First-principles data

KNaCeTeO6 (R3) | r²SCAN+rVV10 | E_form -2.16 eV atom⁻¹
LaB2N3 (Cmc21) | r2SCAN meta-GGA | ε_∞ 5.64 | lowest optical phonon frequency at Γ 43 cm^-1 | frequency of the highest optical mode at the Γ point (LO–TO splitting included) 1341 cm^-1 | average frequency of the IR-active modes 203 cm^-1
RbGeSiH (Pmn2_1, orthorhombic) | r²SCAN with independent particles and r²SCAN's gap, at long wavelengths | IPA birefringence Δn(0) in the static limit 0.484 | n(0) (IPA) 2.82
LiSmSe2 (P3m1, trigonal) | r2SCAN meta-GGA (remark: 4f moments left out) | net spin moment 0.00 μB per atom
Tl2TeBr6 (P4/mnc) | r²SCAN+rVV10 | cell volume per atom 32.4 Å³/atom [experimental value: volume 33.10 Å³/atom (diffraction)]
BaAl2Te4 (P4/nbm, tetragonal) | r²SCAN+rVV10 | lowest optical phonon frequency at Γ 30 cm^-1 | frequency of the highest optical mode at the Γ point (LO–TO splitting included) 367 cm^-1
Li2PdSi2 (I41/amd) | linear response in PBEsol | electron-phonon coupling constant 0.43
Mg2PdAg (Fm-3m) | DFT (PBEsol) | net spin moment 0.00 μB per atom
SbBO4 (I4_1/amd, tetragonal) | r2SCAN meta-GGA | ε_∞ 4.15 | lowest optical phonon frequency at Γ 152 cm^-1 | frequency of the highest optical mode at the Γ point (LO–TO splitting included) 1148 cm^-1 | average frequency of the IR-active modes 352 cm^-1
Ca2GaSeBr5 (P3m1) | HSE06 hybrid DFT | calculated band gap 2.25 eV
LiPtCu2 (P4/mmm, tetragonal) | r2SCAN meta-GGA | ρ_ph(300 K) along the best-conducting direction (r2SCAN) 4.24 uOhm cm | ratio of the largest to the smallest principal resistivity calculated with r2SCAN 1.03 | ρ_ph(77 K) from Ziman's formula with r2SCAN 0.73 uOhm cm | phonon-limited (1/ρ)(dρ/dT) at room temperature from r2SCAN 0.365 % per K | Drude relaxation time at room temperature (r2SCAN) 22.4 fs | r2SCAN plasma frequency 7.11 eV
MgHgPO4 (P-1, triclinic) | r2SCAN meta-GGA | crystallographic density D_x 5.55 g/cc | E_compound − E_competing phases 22 meV per atom | cohesive energy 4.66 eV atom⁻¹
Na2PdSe2 (Cmc2_1, orthorhombic) | r2SCAN meta-GGA | E_form -0.95 eV atom⁻¹
BiN (P6_3/mmc, hexagonal) | r2SCAN meta-GGA | E_form 1.01 eV atom⁻¹
Li2MgSb (Fm-3m, cubic) | r²SCAN, for the best-conducting or the mean polarisation | threshold energy for interband transitions to give ε″ = 1 (most conductive or averaged polarisation) 1.35 eV | first plasmon energy E_p (best-conducting or mean polarisation) 1.53 eV
TiVC2 (R-3m, rhombohedral) | linear response in PBEsol | electron-phonon coupling constant 0.49